GGA-PBEsol run on TiVNb2N2 in Imm2 (remark: without LO-TO splitting) finished: highest-frequency Γ mode without LO–TO splitting = 702 1/cm
PET-OMat-S (machine-learned potential) run on Li2SnO3 in Cmmm, orthorhombic, uniaxial strain ε = -1.2% along [100] finished: strain energy per atom = 1.073 meV/atom, uniaxial stress σ (positive in tension) = -2.708 GPa
r²SCAN run on MgSiSb2 in I-42d (remark: without LO-TO splitting) finished: highest-frequency Γ mode without LO–TO splitting = 339 1/cm
GGA-PBEsol run on fluorite CdF2 finished: E_f = -2.2 eV/atom [lab value: formation enthalpy = -700.4 kJ/mol (C1 (fluorite), 298.15 K)]
r²SCAN run on HfPdCuGa2 in I-4m2, tetragonal finished: cell volume per atom = 16 Å3/atom
r2SCAN+D3(BJ) run on rhombohedral KNbO3 in R3m, rhombohedral, under biaxial strain of +2% in the (11-20) plane finished: low-frequency dielectric constant = 29 [lab value: unstrained KNbO3 (Amm2): static permittivity = 700 (293 K, approximate value)]
HSE run on Ru2Ge in P-62m, hexagonal finished: computed E_gap = 0.0 eV
mBEEF run on NbWRu6Si4 in I4/mmm, -0.5% uniaxial strain along [001] finished: density of states within about 0.4 eV of the Fermi energy = 0.434 states/eV per atom, strain energy per atom = 0.333 meV/atom, uniaxial stress σ (positive in tension) = -1.766 GPa
HSE run on Co2NiAl in P4/mmm, tetragonal, uniaxial strain ε = -3% along [110] finished: computed E_gap = 0.0 eV
GGA-PBEsol run on La2AsTe in P4/mmm, tetragonal finished: (ρλ)_avg over directions = 21.30 10⁻¹⁶ Ω m², in-plane ρλ product = 21.01 10⁻¹⁶ Ω m², product of resistivity and electron mean free path along the c direction = 21.93 10⁻¹⁶ Ω m², Poisson's ratio (Hill) = 0.274, longitudinal wave velocity of the polycrystalline aggregate = 4.214 km s⁻¹, transverse sound velocity v_t of the polycrystalline aggregate = 2.353 km s⁻¹
r2SCAN+D3(BJ) run on zinc-blende BN, uniaxial strain ε = +1% along [001] finished: cell volume per atom = 6 Å3/atom [lab value: unstrained BN (F-43m): volume = 5.91 Å³/atom (diffraction)]
r²SCAN run on Ca3SeTe2 in P-3m1, trigonal finished: E_f = -2.0 eV/atom
GGA-PBEsol run on Cd3HgZn2Se6 in Cm finished: m_e* = 0.04 m_0
HSE run on TiCo2ZnGe2 in P-3m1, trigonal finished: density of states within about 0.2 eV of the Fermi energy = 0.363 states/eV per atom
PET-MAD-S 1.6 (machine-learned potential) run on In2Sc3N5 in C2/m finished: arithmetic mean of the Voigt and Reuss shear moduli = 124.8 GPa, VRH Young's modulus = 307.4 GPa, Poisson's ratio (Hill) = 0.232, longitudinal wave velocity of the polycrystalline aggregate = 7.651 km s⁻¹, transverse sound velocity v_t of the polycrystalline aggregate = 4.521 km s⁻¹, elastic Debye temperature θ_D = 654.6 K
PBEsol+SOC run on Mg3Cu2In in P4/mmm, tetragonal, under biaxial strain of +0.75% in the (001) plane finished: density of states within about 0.2 eV of the Fermi energy = 0.300 states/eV per atom
GGA-PBEsol run on La4GePTe2 in P2/m, monoclinic finished: cell volume per atom = 30 Å3/atom
TPSS run on Mg4STe3 in Pmn21 finished: cell volume per atom = 31 Å3/atom
DFT-LDA run on Cs2NaAlH6 in Fm-3m (remark: without LO-TO splitting) finished: highest-frequency Γ mode without LO–TO splitting = 1434 1/cm
GGA-PBEsol run on In3BN3P in P3m1, trigonal, under biaxial strain of +1% in the (11-20) plane finished: cell volume per atom = 15 Å3/atom
LAK run on ordered Ta0.25Nb0.75As0.5P0.5 in Cm, monoclinic, under biaxial strain of -2.4% in the (001) plane finished: computed E_gap = 0.0 eV
r²SCAN run on ordered Ga0.75Al0.25P in Pmm2, orthorhombic finished: D_calc = 3.675 g/cc, mean nearest-neighbor separation = 2.362 Å, unit-cell parameter a = 3.861 Å, b-axis length = 7.725 Å, unit cell dimension c = 5.455 Å, ⟨d⟩ from the P site to its 4 NNs = 2.364 Å
GGA-PBEsol run on ordered Zn0.5Cd0.25Hg0.25S0.75Se0.25 in Pm, monoclinic, (001) biaxial strain, ε_∥ = +2.4%, ε_⊥ = 0 finished: strain energy per atom = 11.40 meV/atom, mean in-plane stress σ_∥ (positive = tensile) = 3.188 GPa
HSE06+BSE run on SrCaF4 in I41/amd finished: electron–hole binding energy of the lowest direct excitonic state = 1.205 eV, n(589 nm) with excitonic effects = 1.523